Computed values

Calculations on Cr23B2C4 (Imm2) with PBE yield a lattice constant a of 7.470 Å, a cell parameter along the b axis of 10.63 Å and a cell parameter along the c axis of 7.476 Å.
Calculations on ScNbVMo (Pm, monoclinic) (+0.75% uniaxial deformation along [100]) with PBE yield a lattice constant a of 2.848 Å, a cell parameter along the b axis of 4.443 Å, a cell parameter along the c axis of 5.501 Å, a theoretical density of 6.912 g/cc, an average nearest-neighbour interatomic distance of 2.707 Å and a shortest Sc nearest-neighbour distance of 2.787 Å.
With PBE, we obtain for cubic strontium hafnate (Pm3̄m, cubic) (under 12 GPa) a lattice constant a of 4.057 Å, a theoretical density of 7.813 g/cc, an average nearest-neighbour interatomic distance of 2.196 Å and an avg. NN distance at the Hf site (6 neighbors) of 2.028 Å. Measurements on SrHfO3 (E2_1 (perovskite type), Pm-3m) at ambient pressure find a = 4.08 Å (listed as cubic, diffraction). Measurements on SrHfO3 (orthorhombic perovskite, Pnma) at ambient pressure find a density of 7.6 g/cm³.
With PBEsol, we obtain for ordered Ge₀.₂₅Si₀.₇₅O₂ (C2, monoclinic) a lattice constant a of 7.115 Å, a cell parameter along the b axis of 7.110 Å, a cell parameter along the c axis of 7.011 Å, a theoretical density of 2.668 g/cc, an average nearest-neighbour interatomic distance of 1.633 Å and a ∠(a, c) of the conventional cell of 90.26 degrees.
With PBE, we obtain for calcite-type vanadium borate (R3̄c, rhombohedral) ((0001) in-plane biaxial strain of +1%) a lattice constant a of 4.684 Å, a cell parameter along the c axis of 14.52 Å, a theoretical density of 3.964 g/cc, an average nearest-neighbour interatomic distance of 1.523 Å, a shortest B nearest-neighbour distance of 1.391 Å and a largest B–ligand distance in the first coordination shell of 1.391 Å. Experiment gives unstrained VBO3 (R-3c) a = 4.573, c = 14.32 Å (diffraction).
Calculations on KLiTa₂O₆ (R3, rhombohedral) with PBE yield a lattice constant a of 5.634 Å, a cell parameter along the c axis of 14.09 Å, a theoretical density of 6.481 g/cc, an average nearest-neighbour interatomic distance of 2.024 Å, a shortest K nearest-neighbour distance of 2.759 Å and a largest K–ligand distance in the first coordination shell of 2.956 Å.
With PBEsol, we obtain for O3-NaScO₂ ((0001) in-plane biaxial strain of +4.5%) a lattice constant a of 3.292 Å, a cell parameter along the c axis of 15.89 Å, a theoretical density of 3.338 g/cc, an average nearest-neighbour interatomic distance of 2.251 Å, a shortest Sc nearest-neighbour distance of 2.175 Å and a largest Sc–ligand distance in the first coordination shell of 2.175 Å. When unstrained NaScO2 (R-3m) is measured, a = 3.166, c = 16.27 Å (diffraction).
Calculations on HfTi4N5 (R-3m) (-0.75% uniaxial strain along [11-20]) with PBE yield a lattice constant a of 3.054 Å, a cell parameter along the c axis of 37.31 Å, a theoretical density of 7.305 g/cc, an average nearest-neighbour interatomic distance of 2.143 Å, a shortest N nearest-neighbour distance of 2.128 Å and a largest N–ligand distance in the first coordination shell of 2.221 Å.
Calculations on ordered Sn₀.₅Ge₀.₅Se (Pmc2₁, orthorhombic) ((001) in-plane biaxial strain of +1%) with rev-vdW-DF2 yield a lattice constant a of 4.073 Å, a cell parameter along the b axis of 4.490 Å, a cell parameter along the c axis of 11.29 Å, a theoretical density of 5.620 g/cc, an average nearest-neighbour interatomic distance of 2.640 Å and a shortest Sn nearest-neighbour distance of 2.808 Å.
With PBEsol, we obtain for PbSiAs₂ (P3m1, trigonal) a lattice constant a of 4.369 Å, a cell parameter along the c axis of 6.455 Å, a theoretical density of 5.993 g/cc and an average nearest-neighbour interatomic distance of 2.527 Å.
Calculations on RuAl₂ (I4/mmm, tetragonal) with PBE yield a lattice constant a of 3.150 Å, a cell parameter along the c axis of 8.468 Å, a theoretical density of 6.127 g/cc, an average nearest-neighbour interatomic distance of 2.605 Å, a shortest Ru nearest-neighbour distance of 2.605 Å and a largest Ru–ligand distance in the first coordination shell of 3.150 Å. In the lab, RuAl2 (Fddd) shows a density of 6.206 g/cm³ (X-ray).
Calculations on NaLiTaNbO6 (R3) with PBEsol yield a lattice constant a of 5.281 Å, a cell parameter along the c axis of 14.85 Å, a theoretical density of 5.554 g/cc and an average nearest-neighbour interatomic distance of 1.977 Å.
Calculations on Sn3GeSi (R3m) (-3% biaxial strain in the (0001) plane) with PBE yield a lattice constant a of 4.288 Å, a cell parameter along the c axis of 54.99 Å, a theoretical density of 5.199 g/cc, an average nearest-neighbour interatomic distance of 2.608 Å, a shortest Sn nearest-neighbour distance of 2.625 Å and a largest Sn–ligand distance in the first coordination shell of 2.882 Å.
With PBE, we obtain for LiPbN (P4₂/mmc, tetragonal) (under 6 GPa) a lattice constant a of 3.730 Å, a cell parameter along the c axis of 6.843 Å, a theoretical density of 7.959 g/cc, an average nearest-neighbour interatomic distance of 2.087 Å, a shortest Pb nearest-neighbour distance of 2.531 Å and a largest Pb–ligand distance in the first coordination shell of 2.531 Å.
Calculations on PdNi₇Si₈ (Cm, monoclinic) ((001) in-plane biaxial strain of -2%) with PBEsol yield a lattice constant a of 10.15 Å, a cell parameter along the b axis of 6.572 Å, a cell parameter along the c axis of 7.650 Å, a theoretical density of 6.440 g/cc, an average nearest-neighbour interatomic distance of 2.269 Å and a shortest Ni nearest-neighbour distance of 2.237 Å.
With PBEsol, we obtain for ordered PdGe₀.₅Si₀.₅ (Pmn2₁, orthorhombic) ((010) in-plane biaxial strain of -3%) a lattice constant a of 3.330 Å, a cell parameter along the b axis of 5.942 Å, a cell parameter along the c axis of 5.986 Å, a theoretical density of 8.790 g/cc, an average nearest-neighbour interatomic distance of 2.457 Å and a shortest Si nearest-neighbour distance of 2.415 Å.
With PBE, we obtain for Cd5HgS2Se4 (P3m1) (+0.8% biaxial strain in the (0001) plane) a lattice constant a of 4.367 Å, a cell parameter along the c axis of 21.07 Å, a theoretical density of 5.450 g/cc, an average nearest-neighbour interatomic distance of 2.638 Å, a shortest Hg nearest-neighbour distance of 2.638 Å and a largest Hg–ligand distance in the first coordination shell of 2.719 Å.
Calculations on W3MoS8 (Imm2) with rev-vdW-DF2 yield a lattice constant a of 3.170 Å, a cell parameter along the b axis of 24.76 Å, a cell parameter along the c axis of 5.491 Å, a theoretical density of 6.965 g/cc and an average nearest-neighbour interatomic distance of 2.414 Å.
With r2SCAN, we obtain for matlockite-type BaFCl (P4/nmm, tetragonal) (under 4.5 GPa) a lattice constant a of 4.284 Å, a theoretical density of 4.923 g/cc, an average nearest-neighbour interatomic distance of 2.766 Å, a shortest Cl nearest-neighbour distance of 3.104 Å, a largest Cl–ligand distance in the first coordination shell of 3.274 Å and a ΔV/V of -7.554 %. In experiments on BaFCl (tetragonal, P4/nmm) at ambient pressure, the density is 4.51 g/cm³ (291 K). In experiments on BaFCl (PbFCl type, P4/nmm) at ambient pressure, a = 4.394 Å.
Calculations on CaGa2As2 (R-3m) (+1% uniaxial strain along [11-20]) with PBE yield a lattice constant a of 4.042 Å, a cell parameter along the c axis of 25.15 Å, a theoretical density of 4.584 g/cc, an average nearest-neighbour interatomic distance of 2.613 Å, a shortest As nearest-neighbour distance of 2.550 Å and a largest As–ligand distance in the first coordination shell of 2.563 Å. Measurements on unstrained CaGa2As2 (trigonal) find a density of 4.793 g/cm³ (200 K, calculated from X-ray cell).
Calculations on CuHg4P3 (P-6m2) (at 1 GPa) with PBEsol yield a lattice constant a of 4.582 Å, a cell parameter along the c axis of 8.803 Å, a theoretical density of 9.948 g/cc, an average nearest-neighbour interatomic distance of 2.593 Å and an average Hg-site bond length (first coordination sphere) of 2.838 Å.
With r2SCAN, we obtain for GaAl2N3 (C222) a lattice constant a of 4.415 Å, a cell parameter along the b axis of 13.24 Å, a cell parameter along the c axis of 4.409 Å, a theoretical density of 4.270 g/cc, an average nearest-neighbour interatomic distance of 1.900 Å and a shortest Ga nearest-neighbour distance of 1.950 Å.
Calculations on Sc3PbC (Pm-3m) with PBE yield a lattice constant a of 4.560 Å, a theoretical density of 6.199 g/cc, an average nearest-neighbour interatomic distance of 2.469 Å, a shortest Sc nearest-neighbour distance of 2.280 Å and a largest Sc–ligand distance in the first coordination shell of 2.280 Å. When it is measured, a = 4.528 Å (cubic antiperovskite).
Calculations on CuAu-I Ga₀.₅Al₀.₅As ((001) in-plane biaxial strain of -1%) with PBE yield a lattice constant a of 4.022 Å, a cell parameter along the c axis of 5.783 Å, a theoretical density of 4.377 g/cc, an average nearest-neighbour interatomic distance of 2.474 Å, a shortest As nearest-neighbour distance of 2.472 Å and a largest As–ligand distance in the first coordination shell of 2.481 Å.
With PBE, we obtain for GaBP₂ (R3m, rhombohedral) ((0001) in-plane biaxial strain of -1%) a lattice constant a of 3.510 Å, a cell parameter along the c axis of 17.79 Å, a theoretical density of 3.739 g/cc, an average nearest-neighbour interatomic distance of 2.076 Å, a shortest Ga nearest-neighbour distance of 2.258 Å and a largest Ga–ligand distance in the first coordination shell of 2.358 Å.
With PBEsol, we obtain for La2CoNi7Zn2 (P-6m2) (+1% biaxial strain in the (0001) plane) a lattice constant a of 5.087 Å, a cell parameter along the c axis of 7.728 Å, a theoretical density of 8.422 g/cc, an average nearest-neighbour interatomic distance of 2.498 Å, a shortest Zn nearest-neighbour distance of 2.438 Å and a largest Zn–ligand distance in the first coordination shell of 2.454 Å.
With PBEsol, we obtain for MnCoAl₂ (P4/mmm, tetragonal) ((110) in-plane biaxial strain of +1.2%) a lattice constant a of 4.077 Å, a cell parameter along the c axis of 2.869 Å, a theoretical density of 5.846 g/cc, an average nearest-neighbour interatomic distance of 2.493 Å, a shortest Al nearest-neighbour distance of 2.493 Å and a largest Al–ligand distance in the first coordination shell of 2.493 Å.
With rev-vdW-DF2, we obtain for α-tin selenide (Pnma, orthorhombic) ((100) in-plane biaxial strain of -2.4%) a lattice constant a of 11.82 Å, a cell parameter along the b axis of 4.097 Å, a cell parameter along the c axis of 4.355 Å, a theoretical density of 6.227 g/cc, an average nearest-neighbour interatomic distance of 2.788 Å and a shortest Sn nearest-neighbour distance of 2.788 Å. In the lab, SnSe (orthorhombic GeSe-type, Pnma) shows a = 11.507, b = 4.155, c = 4.447 Å (Pnma setting, powder diffraction, on the paper's own axes). In the lab, unstrained SnSe (Pnma) shows a density of 6.17 g/cm³ (273 K).
Calculations on Pb₃Si₃C₄Ge₂ (P3m1, trigonal) (-2% uniaxial deformation along [11̄00]) with rev-vdW-DF2 yield a lattice constant a of 3.366 Å, a cell parameter along the c axis of 21.23 Å, a theoretical density of 7.074 g/cc, an average nearest-neighbour interatomic distance of 2.146 Å, a shortest Si nearest-neighbour distance of 1.875 Å and a largest Si–ligand distance in the first coordination shell of 2.456 Å.
Calculations on pyrochlore lutetium titanate (Fd3̄m, cubic) with PBEsol yield a lattice constant a of 9.977 Å, a theoretical density of 7.460 g/cc, an average nearest-neighbour interatomic distance of 2.005 Å, a shortest Ti nearest-neighbour distance of 1.946 Å and a largest Ti–ligand distance in the first coordination shell of 1.946 Å. In experiments on it, a = 10.011 Å and the density is 7290 kg/m³.
With PBE, we obtain for Ta₂CSi (Pmmn, orthorhombic) (under 12 GPa) a lattice constant a of 3.041 Å, a cell parameter along the b axis of 4.686 Å, a cell parameter along the c axis of 7.558 Å, a theoretical density of 12.39 g/cc, an average nearest-neighbour interatomic distance of 2.230 Å and an average Ta-site bond length (first coordination sphere) of 2.193 Å.
With PBEsol, we obtain for CdIn (Pmmn, orthorhombic) ((001) in-plane biaxial strain of -4.5%) a lattice constant a of 3.076 Å, a cell parameter along the b axis of 4.206 Å, a cell parameter along the c axis of 7.077 Å, a theoretical density of 8.241 g/cc, an average nearest-neighbour interatomic distance of 3.062 Å and a shortest In nearest-neighbour distance of 3.076 Å.